DFT results

optB88-vdW predicts that Ni3B (Pnma) (at 3 GPa) has a calculated band-gap energy of 0.00 eV. In experiments on Ni3B (Pnma) at ambient pressure, the band gap is 0 eV (a metal, no gap).

HSE06@PBE gives ordered GaP$_{0.25}$As$_{0.75}$ (P3m1, trigonal) a calculated direct band gap of 1.176 eV. In the lab, GaP0.25As0.75 (alloy, F-43m) shows a band gap of 1.72 eV (film, photoluminescence).